DFT results

NiAl4 (I4/m) (+1.2% (001) biaxial strain) was studied in DFT-PBEsol, where its atomic volume equals 14.5 Å^3/atom.
Within SevenNet-l3i5 (machine-learned potential), Ni3Pt9Al4 (Amm2) is found to have an atomic volume of 14.3 Å^3/atom.
CSe2 (Pbcn) was studied in HSE06+D3, where its atomic volume equals 34.2 Å^3/atom.
Zn3V2O8 (R-3m) (+2% biaxial strain in the (0001) plane) was studied in DFT-r2SCAN, where its atomic volume equals 11.3 Å^3/atom.
Within DFT-PBEsol, Pb5S2Se2Te (C2/m) (-1.5% uniaxial strain along [010]) is found to have an atomic volume of 28.0 Å^3/atom.
Within AM05, Sr2LaTaO6 (R-3) is found to have an atomic volume of 15.2 Å^3/atom.
Within PET-OMAD-S (machine-learned potential), ordered Sc2S0.5Se2.5 (C2/m) (+2.4% [100] uniaxial strain) is found to have an atomic volume of 23.0 Å^3/atom.
TiCrP (P-62m) (+0.8% (0001) biaxial strain) was studied in MS-B86bl, where its atomic volume equals 12.8 Å^3/atom. Experiment gives unstrained TiCrP (P-62m) a volume of 12.96 Å³/atom (diffraction).
Within rev-vdW-DF2, InGa7Se5S3 (P3m1) (at 3 gigapascals) is found to have an atomic volume of 22.5 Å^3/atom.
C6H6BIO2 (P-1) (at 0.5 GPa) was studied in PET-OMat-S+D3(BJ) (machine-learned potential), where its atomic volume equals 11.1 Å^3/atom. As measured, C6H6BIO2 (P-1) at ambient pressure has a volume of 12.37 Å³/atom (193 K, diffraction).
WMoO6 (P4/mmm) (at 2.5 GPa) was studied in DFT-PBEsol, where its atomic volume equals 13.6 Å^3/atom.
Within DFT-PBEsol, Y2Ni2Al (Immm) is found to have an atomic volume of 18.2 Å^3/atom.
KLaRu2O6 (P4/mmm) was studied in SevenNet-l3i5 (machine-learned potential), where its atomic volume equals 12.7 Å^3/atom.
Within DFT (LDA), CsTlLi2Br4 (I-42m) (remark: doubtful) is found to have an atomic volume of 29.5 Å^3/atom.
RhCo2Ru2Al5 (P4/mmm) was studied in DFT-HSE06, where its atomic volume equals 12.4 Å^3/atom.
Within DFT-r2SCAN, SrCaAu2In2 (P-3m1) is found to have an atomic volume of 25.8 Å^3/atom.